With PET-OMat-S (machine-learned potential), we obtain for WNi6Sn (space group P4/mmm) (remark: without LO-TO splitting) a highest zone-center phonon of 254 cm-1.
Calculations on Ag2ZnPbTe4 (space group I-42m) (at 1 GPa) with PBEsol (remark: without LO-TO splitting) yield a highest zone-center phonon of 191 cm-1.
With PET-MAD-S 1.6+D3(BJ) (machine-learned potential), we obtain for In7P2Sb5 (space group R3m) (remark: without LO-TO splitting) a highest zone-center phonon of 312 cm-1.
With LDA, we obtain for cubic NO2 (space group Im-3) (remark: without LO-TO splitting) a highest zone-center phonon of 1843 cm-1. Experimentally, NO2 (Im-3) has a highest zone-centre phonon of 1724 cm⁻¹ (Raman).
With PBEsol, we obtain for CaAl2Te4 (space group I422) (remark: without LO-TO splitting) a highest zone-center phonon of 341 cm-1.
Calculations on silicon carbide (space group Imm2) (at p = 10 GPa) with GFN1-xTB (tight binding) (remark: without LO-TO splitting) yield a highest zone-center phonon of 877 cm-1. Measurements on SiC (3C (zinc blende), F-43m) at ambient pressure find a highest zone-centre phonon of 797.5 cm⁻¹ (292 K, FTIR reflectance).
With r2SCAN, we obtain for Tl2Ag2SeTe (space group P-6m2) (remark: without LO-TO splitting) a highest zone-center phonon of 159 cm-1.
With MACE-MPA-0 (machine-learned potential), we obtain for dhcp palladium (space group P6_3/mmc) (-1.6% [11-20] uniaxial strain) (remark: without LO-TO splitting) a highest zone-center phonon of 200 cm-1.
With r2SCAN, we obtain for Cd3HgSb4As4 (space group R3m) (+4.5% biaxial strain in the (0001) plane, other dimensions held) (remark: without LO-TO splitting) a highest zone-center phonon of 168 cm-1.
With r2SCAN, we obtain for SnSi2O6 (space group Ima2) (remark: without LO-TO splitting) a highest zone-center phonon of 1171 cm-1.
Calculations on Na4RaP2 (space group R-3m) (-3% axial strain along [1-100] at fixed cross-section) with HSE06 (remark: without LO-TO splitting) yield a highest zone-center phonon of 264 cm-1.
Calculations on Ag3Tl2BiO6 (space group C2/m) with PBE0-1/3+SOC (remark: without LO-TO splitting) yield a highest zone-center phonon of 569 cm-1.
With HSE06, we obtain for YCdGa (space group P6_3mc) (at p = 4 GPa) (remark: without LO-TO splitting) a highest zone-center phonon of 207 cm-1.
Calculations on TaW2Mo (space group Immm) (at p = 8 GPa) with EAM (force field) (remark: without LO-TO splitting) yield a highest zone-center phonon of 251 cm-1.
With r2SCAN, we obtain for VRu2 (space group Immm) (+1.6% biaxial strain in the (100) plane, other dimensions held) (remark: without LO-TO splitting) a highest zone-center phonon of 221 cm-1.
Calculations on Ba2CaS3 (space group Immm) (fixed Ba2SrS3 cell) with PBEsol (remark: without LO-TO splitting) yield a highest zone-center phonon of 212 cm-1.
With HSE06, we obtain for Mo2TiSi3 (space group Amm2) (remark: without LO-TO splitting) a highest zone-center phonon of 409 cm-1.
With MACE-MPA-0 (machine-learned potential), we obtain for Sr2ZrAlO6 (space group Fm-3m) (remark: without LO-TO splitting) a highest zone-center phonon of 722 cm-1.
With PBEsol, we obtain for Cs5HBr3F (space group Cm) (remark: without LO-TO splitting) a highest zone-center phonon of 513 cm-1.
With HSE06, we obtain for LiAuH2 (space group R-3m) (-3% [11-20] uniaxial strain) (remark: without LO-TO splitting) a highest zone-center phonon of 2035 cm-1.
With SevenNet-l3i5 (machine-learned potential), we obtain for CsNaPtH2 (space group R3m) (remark: doubtful: it relaxed to a cell whose proportions differ from the given one's by over 8%; without LO-TO splitting) a highest zone-center phonon of 2527 cm-1.
With r2SCAN, we obtain for Ni2AgSb (space group Fm-3m) (fixed Ni2CuSb cell) (remark: without LO-TO splitting) a highest zone-center phonon of 244 cm-1.
Calculations on CrNi5 (space group Cmmm) (fixed WNi5 cell) with MACE-MPA-0 (machine-learned potential) (remark: without LO-TO splitting) yield a highest zone-center phonon of 231 cm-1.
With PET-OMat-S+D3(BJ) (machine-learned potential), we obtain for W3MoS2Se6 (space group P3m1) (remark: without LO-TO splitting) a highest zone-center phonon of 418 cm-1.